Calculated properties

formula & symmetry & system & functional & volume [Å³ per atom] & measured \\
\hline
ZnS & P3m1 & +1.6% biaxial strain in the (0001) plane & GGA-PBEsol & 19.6 & unstrained ZnS (4-layer polytype, P63mc): volume = 19.81 Å³/atom (diffraction) \\
TaRu & P4/nmm & - & r²SCAN & 16.0 & TaRu (P4/mmm): volume = 15.37 Å³/atom (diffraction) \\
CaInFeF$_{6}$ (calcium indium iron fluoride) & P312 & - & HSE06 & 18.4 & - \\
Hf-Pd-Ni-Al compound HfPdNiAl & P6$_{3}$mc & - & MACE-MPA-0 (machine-learned potential) & 15.8 & - \\
cubic AlNaCs$_{2}$F$_{6}$ & Fm-3m & -2% (001) biaxial strain & PET-OMat-S (machine-learned potential) & 16.6 & unstrained AlNaCs2F6 (R-3m): volume = 16.46 Å³/atom (diffraction) \\
calcia (CaO) & - & - & AFQMC & 13.9 & volume = 13.92 Å³/atom (300 K, diffraction) \\
Sc4Ti2MgZnN2 & I4/mmm & - & HSE06 & 16.3 & - \\
Y-Cu-Ag compound YCuAg & C2/m & - & MACE-MPA-0 (machine-learned potential) & 20.2 & - \\